{"compound": "ScZn3AlO6 (scandium zinc aluminum oxide)", "space_group": "R3m", "method": "DFT-r2SCAN", "electron band mass [mₑ]": 0.36}
{"compound": "AlGaV2O8 (aluminum gallium vanadium oxide)", "space_group": "Cm", "method": "DFT-HSE06", "calculated bandgap [eV]": 3.7}
{"compound": "LaCo2Zn2", "space_group": "I4/mmm", "system": "on the lattice of LaPt2Zn2", "method": "DFT-r2SCAN", "average distance from each atom to its closest neighbor [Å]": 2.629, "Co-site bond length averaged over the 5 nearest neighbours [Å]": 2.633}
{"compound": "Au2ScInS4 (gold scandium indium sulfide)", "space_group": "P222_1", "system": "in the unit cell of Ag2ScInS4", "method": "DFT-PBEsol", "calculated minimum direct band gap [eV]": 1.069}
{"compound": "B19 TiAu", "space_group": "Pmma", "method": "LDA+SOC", "density of states N(E) averaged over approximately EF ± 0.2 eV [states/eV per atom]": 1.129, "largest on-site spin moment [Bohr magnetons]": 0.348, "largest orbital moment magnitude on any atom [Bohr magnetons]": 0.004, "observed": "ordered moment = 0.15 μB (orthorhombic Pmma, for Ti, neutron diffraction)"}
{"compound": "LaAu2CdGa2", "space_group": "P-3m1", "system": "-1.5% uniaxial strain along [0001]", "method": "DFT-r2SCAN", "density of states N(E) averaged over approximately EF ± 0.2 eV [states/eV per atom]": 0.471, "uniaxial stress (tension positive) [GPa]": -0.993}
{"compound": "MnNi6Ga", "space_group": "P4/mmm", "system": "-2.4% uniaxial strain along [001]", "method": "DFT-PBEsol", "density of states N(E) averaged over approximately EF ± 0.2 eV [states/eV per atom]": 0.956, "degree of spin polarisation around EF [%]": -14.61, "largest on-site spin moment [Bohr magnetons]": 3.016, "MAE (positive for easy axis) [meV per atom]": -0.015, "Ku [MJ/m³]": -0.216, "orbital magnetic moment μL of the most magnetic species [Bohr magnetons]": 0.013}
{"compound": "ilmenite LiNbO3", "system": "+1.5% axial strain in the [1-100] direction", "method": "mBEEF", "calculated minimum direct band gap [eV]": 4.426, "observed": "unstrained LiNbO3 (R3c): smallest direct gap = 3.9 eV (single crystal, 298 K, direct transition)"}